DFT results

Lu<sub>4</sub>Zr<sub>3</sub>O<sub>12</sub> (space group P-1), Sc<sub>Zr</sub> (site 2 of 2), 1/6 substitution / RS-DDH / computed maximum gap around the Fermi energy 5.368 eV / computed HOMO-LUMO energy gap ΔE<sub>HL</sub> 0.969 eV / net spin magnetic moment per cell 1 μ_B / max. atomic spin moment m<sub>s</sub> 0.399 μ_B
HCoO<sub>2</sub> (space group R-3m), Va<sub>Co</sub>[0], 64 atoms/cell / HSE06 (remark: doubtful: the cell's symmetry or starting geometry may have kept it from a lower structure) / computed maximum gap around the Fermi energy 2.178 eV / computed HOMO-LUMO energy gap ΔE<sub>HL</sub> 0.730 eV / max. atomic spin moment m<sub>s</sub> 0.298 μ_B
BaMgO<sub>2</sub> (space group P4/nmm), S<sub>O</sub> (6-fold site), 1/16 substitution / r2SCAN / computed maximum gap around the Fermi energy 3.128 eV / computed HOMO-LUMO energy gap ΔE<sub>HL</sub> 3.128 eV
KCdSbCl<sub>6</sub> (space group P312), H<sub>i</sub>[0], 27 atoms/cell / PBEsol (remark: doubtful) / computed maximum gap around the Fermi energy 1.986 eV
InAl<sub>2</sub>BN<sub>4</sub> (space group P-42m), Va<sub>In</sub>[0], 32 atoms/cell / DSH / computed maximum gap around the Fermi energy 1.694 eV / computed HOMO-LUMO energy gap ΔE<sub>HL</sub> 1.694 eV / net spin magnetic moment per cell 3 μ_B / max. atomic spin moment m<sub>s</sub> 0.520 μ_B
BaNb<sub>2</sub>O<sub>6</sub> (space group Pbam), Ge<sub>O</sub> (site 2 of 3), 1/24 substitution / HSE06 / computed maximum gap around the Fermi energy 2.401 eV / computed HOMO-LUMO energy gap ΔE<sub>HL</sub> 1.424 eV [expt.: undoped BaNb2O6 (C2221): band gap = 3.77 eV (powder, diffuse reflectance)]
Ga<sub>3</sub>Al<sub>5</sub>P<sub>4</sub>As<sub>4</sub> (space group R3m), Va<sub>P</sub>[0] (site 3 of 4), 48 atoms/cell / B3LYP / computed maximum gap around the Fermi energy 0.319 eV / computed HOMO-LUMO energy gap ΔE<sub>HL</sub> 0.000 eV
ZnMo<sub>2</sub>O<sub>7</sub> (space group P2<sub>1</sub>) / HISS+SOC / computed maximum gap around the Fermi energy 6.189 eV / computed HOMO-LUMO energy gap ΔE<sub>HL</sub> 6.189 eV
CaSiN2 (space group I-42d), Sb substituting for Si, 1 in 16 / HSE06 / computed maximum gap around the Fermi energy 3.141 eV / computed HOMO-LUMO energy gap ΔE<sub>HL</sub> 1.014 eV / net spin magnetic moment per cell 1 μ_B / max. atomic spin moment m<sub>s</sub> 0.125 μ_B [expt.: undoped CaSiN2 (Pbca): optical gap = 4.5 eV (at an unstated temperature, by diffuse reflectance)]
LiCaUF8 (space group I-4), neutral He interstitial, 33-atom cell / HSE06 (remark: doubtful) / computed maximum gap around the Fermi energy 3.439 eV
Hf3TiO8 (space group Pm) / GW (G0W0@r²SCAN) / computed maximum gap around the Fermi energy 3.992 eV / computed HOMO-LUMO energy gap ΔE<sub>HL</sub> 3.992 eV
BiCrS3 (space group P-1) / HSE06 / computed maximum gap around the Fermi energy 1.101 eV / computed HOMO-LUMO energy gap ΔE<sub>HL</sub> 1.101 eV / max. atomic spin moment m<sub>s</sub> 3.110 μ_B
V<sub>2</sub>AgO<sub>6</sub> (space group P-1), Va<sub>Ag</sub>[0], 36 atoms/cell / r²SCAN0 / computed maximum gap around the Fermi energy 1.528 eV / computed HOMO-LUMO energy gap ΔE<sub>HL</sub> 0.926 eV / net spin magnetic moment per cell 1 μ_B / max. atomic spin moment m<sub>s</sub> 0.342 μ_B
MgHgSn2P4 (space group I-4) / DD-r²SCANH / computed maximum gap around the Fermi energy 1.350 eV / computed HOMO-LUMO energy gap ΔE<sub>HL</sub> 1.350 eV
Cu<sub>2</sub>ZnSiSe<sub>4</sub> (space group Pmn2<sub>1</sub>), Ge<sub>Se</sub> (site 3 of 3), 1/16 substitution / PBEsol / computed maximum gap around the Fermi energy 0.311 eV / computed HOMO-LUMO energy gap ΔE<sub>HL</sub> 0.000 eV [expt.: undoped Cu2ZnSiSe4 (wurtz-stannite, Pmn21): band gap = 2.2 eV (indirect, E parallel to c, extrapolated to 0 K)]
LiCd<sub>2</sub>AlSe<sub>4</sub> (space group I-4) / WC / computed maximum gap around the Fermi energy 1.566 eV / computed HOMO-LUMO energy gap ΔE<sub>HL</sub> 1.566 eV
chalcopyrite CuGaTe<sub>2</sub>, Mn<sub>Ga</sub>, 1/10 substitution / HSE06 / computed maximum gap around the Fermi energy 1.093 eV / max. atomic spin moment m<sub>s</sub> 4.496 μ_B [expt.: undoped CuGaTe2 (chalcopyrite, I-42d): band gap = 1.23 eV]
BeGaAlTe<sub>4</sub> (space group I-4), Va<sub>Te</sub>[0], 35 atoms/cell / PBEsol / computed maximum gap around the Fermi energy 0.828 eV / computed HOMO-LUMO energy gap ΔE<sub>HL</sub> 0.828 eV
Na<sub>2</sub>Li<sub>2</sub>RuO<sub>4</sub> (space group C2/m) / LDA (remark: not the ground state; doubtful) / computed maximum gap around the Fermi energy 0.879 eV
delafossite AgAlO<sub>2</sub> (space group R-3m) / SG4 / computed maximum gap around the Fermi energy 1.492 eV / computed HOMO-LUMO energy gap ΔE<sub>HL</sub> 1.492 eV [expt.: band gap = 3.2 eV (3-layer polytype, powder, diffuse reflectance)]
SiBi<sub>4</sub>Te<sub>7</sub> (space group P-3m1), Pb<sub>Bi</sub> (site 1 of 2), 1/16 substitution / HSE06 / computed maximum gap around the Fermi energy 0.779 eV / computed HOMO-LUMO energy gap ΔE<sub>HL</sub> 0.000 eV
epsilon-InSe / DD-RSH-CAM / computed maximum gap around the Fermi energy 1.423 eV / computed HOMO-LUMO energy gap ΔE<sub>HL</sub> 1.423 eV [expt.: band gap = 1.31 eV (4 K, near-band-edge photoluminescence peak)]
ordered Cd<sub>0.8</sub>Zn<sub>0.2</sub>Te (space group I-4), Se<sub>Te</sub> (next to 3 Cd and 1 Zn), 1/15 substitution / DSH / computed maximum gap around the Fermi energy 1.907 eV / computed HOMO-LUMO energy gap ΔE<sub>HL</sub> 1.907 eV [expt.: Cd0.8Zn0.2Te (alloy, F-43m): optical gap = 1.57 eV (300 K, transmission cut-on energy, optical transmission)]
SrGeN2 (space group I-42d) / r2SCAN / computed maximum gap around the Fermi energy 3.194 eV / computed HOMO-LUMO energy gap ΔE<sub>HL</sub> 3.194 eV
rock-salt BaO (space group Fm-3m) / r²SCAN+D3(BJ) / computed maximum gap around the Fermi energy 2.339 eV / computed HOMO-LUMO energy gap ΔE<sub>HL</sub> 2.339 eV [expt.: band gap = 3.98 eV (NaCl structure, 2 K, direct, at X)]
Cd9Hg6Te2Se13 (space group Cm), close pair / HSEsol / computed maximum gap around the Fermi energy 0.618 eV / computed HOMO-LUMO energy gap ΔE<sub>HL</sub> 0.618 eV
GeS2 (space group I-42d), Te substituting for S, 12.5% Te / HSE06 / computed maximum gap around the Fermi energy 2.763 eV / computed HOMO-LUMO energy gap ΔE<sub>HL</sub> 2.763 eV [expt.: undoped GeS2 (amorphous, glass): optical gap = 3.2 eV (approximate)]
SC16 GaAs (space group Pa-3), W substituting for Ga, 1 in 16 / HSE06 (remark: doubtful: the moment doesn't fit the electron count, so bands are partly filled on this k-mesh) / computed maximum gap around the Fermi energy 0.416 eV / computed HOMO-LUMO energy gap ΔE<sub>HL</sub> 0.000 eV / net spin magnetic moment per cell 2.75 μ_B / max. atomic spin moment m<sub>s</sub> 1.587 μ_B [expt.: undoped GaAs (sphalerite, F-43m): band gap = 1.42 eV (298 K)]
CsY<sub>2</sub>F<sub>7</sub> (space group Cmmm), Va<sub>F</sub>[0] (site 3 of 3), 40 atoms/cell / N12 (remark: doubtful: the moment doesn't fit the electron count, so bands are partly filled on this k-mesh) / computed maximum gap around the Fermi energy 5.945 eV / computed HOMO-LUMO energy gap ΔE<sub>HL</sub> 0.000 eV
YSc<sub>2</sub>AlN<sub>4</sub> (space group R-3m) / HSE06 / computed maximum gap around the Fermi energy 1.149 eV / computed HOMO-LUMO energy gap ΔE<sub>HL</sub> 1.149 eV
CdZn<sub>2</sub>STe<sub>2</sub> (space group I-4m2), Va<sub>Te</sub>[0], 30 atoms/cell / HSE06 / computed maximum gap around the Fermi energy 1.951 eV / computed HOMO-LUMO energy gap ΔE<sub>HL</sub> 1.951 eV
TiSi<sub>4</sub>C<sub>5</sub> (space group Imm2), Si<sub>Ti</sub>[0], 50 atoms/cell / DD-PBE0 / computed maximum gap around the Fermi energy 2.041 eV / computed HOMO-LUMO energy gap ΔE<sub>HL</sub> 2.041 eV